{"formula": "Li3LaSb2", "sg": "P-3m1, trigonal", "xc": "PET-MAD-S 1.6+D3(BJ) (machine-learned potential)", "volume per atom [Å³ per atom]": 22}
{"formula": "w-AlN", "case": "-2.4% biaxial strain in the (11-20) plane", "xc": "PET-OMAD-S (machine-learned potential)", "volume per atom [Å³ per atom]": 10, "experimental value": "unstrained AlN (P63mc): volume = 10.43 Å³/atom (diffraction)"}
{"formula": "AgIn2", "sg": "Fm-3m, cubic", "xc": "HISS", "volume per atom [Å³ per atom]": 24, "experimental value": "AgIn2 (I4/mcm): volume = 22.17 Å³/atom (diffraction)"}
{"formula": "Ti5ZnAl4", "sg": "P4/mmm", "xc": "rev-vdW-DF2", "volume per atom [Å³ per atom]": 16}